Formula & Space group & Case & Theory & Remark & Result & experimental value \\
\hline
AgCa$_{2}$Pt & P2$_{1}$/m & - & r2SCAN, from the Fermi surface & - & directionally averaged Drude plasma energy 3.93 eV & - \\
Cd$_{2}$CuGaS$_{4}$(11$\bar{1}$) & Cm & - & r2SCAN meta-GGA & - & E$_{surf}$ 0.36 J m⁻² & - \\
CdCu$_{2}$GeS$_{3}$Te & Cm & - & r2SCAN meta-GGA & - & BTE-calculated LTC along the a axis at room temperature using r2SCAN 3.93 W/m-K; lattice contribution to the thermal conductivity along b at room temperature (Boltzmann transport, r2SCAN meta-GGA) 3.63 W/m-K; c-axis lattice thermal conductivity at room temperature from the Boltzmann transport equation with r2SCAN 3.47 W/m-K; Λ at κ$_{cum}$/κ$_{L}$ = 0.5 (r2SCAN phonon BTE, 300 K) 126.5 nm; isotopically pure average lattice thermal conductivity at room temperature (r2SCAN, BTE) 3.64 W/m-K; 4-phonon to total scattering rate ratio for heat-carrying modes (phonon BTE, r2SCAN, 300 K) 15.1 % & - \\
NbO$_{4}$Zr & C2/m & - & r2SCAN+rVV10 & - & enthalpy of formation -3.25 eV per atom & - \\
KYGeS4 & P21 & - & HSE06 hybrid DFT & - & net spin moment 0.00 μB per atom & - \\
CaPb$_{6}$Sn$_{2}$ & Immm & - & GGA-PBEsol & - & intrinsic resistivity at 300 K 66.3 μΩ·cm & - \\
Hf$_{2}$Pd & I4/mmm & - & r2SCAN+rVV10 & - & atomic volume 19.0 Å³ per atom & volume 19.48 Å³/atom (diffraction) \\
BrClFe & Cmc2$_{1}$ & carriers: electrons & HSE06 hybrid DFT & or more, without spin-orbit coupling & largest principal electron effective mass (HSE06) 50 m_e & - \\
double perovskite barium magnesium tungstate & - & - & r2SCAN+rVV10 & - & compression modulus 141 GPa & bulk modulus 137 GPa (powder, high-pressure equation of state) \\
CN$_{3}$Ti$_{4}$ & R$\bar{3}$m & - & isotropic Eliashberg theory in r2SCAN & - & superconducting critical temperature T$_{c}$ (isotropic Migdal–Eliashberg, r2SCAN) 5.9 K & - \\
Ba$_{3}$Nb$_{4}$O$_{12}$(310) & Im$\bar{3}$m & - & r2SCAN meta-GGA & - & E$_{surf}$ 1.19 J m⁻² & - \\
Ca3ScSi8 & P-4m2 & - & r2SCAN meta-GGA & - & shear modulus G 33 GPa; Young modulus 87 GPa & - \\
PdSbSe & P2$_{1}$3 & - & r2SCAN, intrinsic part, bands filled at 300 K & - & SHC for spin along the spin-current direction (r2SCAN) 114 ħ/e S/cm; spin Hall conductivity (r2SCAN) 210 ħ/e S/cm & - \\
GaSe$_{4}$Ta$_{4}$Te$_{4}$ & F$\bar{4}$3m & - & r2SCAN meta-GGA & the magnetic order is undecided & net spin moment 0.07 μB per atom & - \\
inverse perovskite InNTi$_{3}$ & - & - & r2SCAN meta-GGA & - & volumetric mass density 6.13 g/cm³; decomposition energy ΔE$_{d}$ (compound minus competing phases) 28 meV/atom; cohesive energy E$_{c}$ 5.22 eV per atom; DOS at E$_{F}$ 0.43 per eV per atom & density 6.15 g/cm³ (cubic, X-ray density) \\
antiperovskite AsMg$_{3}$N & Pm$\bar{3}$m & - & DD-r2SCANH with spin-orbit coupling & - & theoretical band gap 2.55 eV & - \\
Hf$_{6}$N$_{2}$O(11$\bar{2}$1) & P$\bar{3}$1m & - & r2SCAN meta-GGA & - & E$_{surf}$ 1.80 J m⁻² & - \\
Ga$_{3}$Tb(10$\bar{1}$0) & P6$_{3}$/mmc & - & r2SCAN meta-GGA & - & vacuum work function 3.27 eV & - \\
BaHg$_{2}$Sn$_{2}$(112) & P4/nmm & - & r2SCAN meta-GGA & - & vacuum work function 3.79 eV & - \\
Cd$_{2}$S$_{4}$Si & I$\bar{4}$2m & - & HSE06 hybrid DFT & - & theoretical E$_{g}$ (direct) 3.63 eV; volumetric mass density 3.62 g/cm³; decomposition energy ΔE$_{d}$ (compound minus competing phases) -2 meV/atom & - \\
NaPbPr(0001) & P6$_{3}$/mmc & - & r2SCAN meta-GGA & - & E$_{surf}$ 0.63 J m⁻² & - \\
SiVZr & P4/nmm & - & r2SCAN meta-GGA & - & atomic volume 16.3 Å³ per atom & volume 16.41 Å³/atom (diffraction) \\
Fe$_{7}$O$_{18}$Ti$_{5}$ & P1 & - & r2SCAN+U & - & compression modulus 189 GPa & - \\
rhombohedral barium cyanamide & - & - & r2SCAN meta-GGA & - & atomic volume 20.0 Å³ per atom & - \\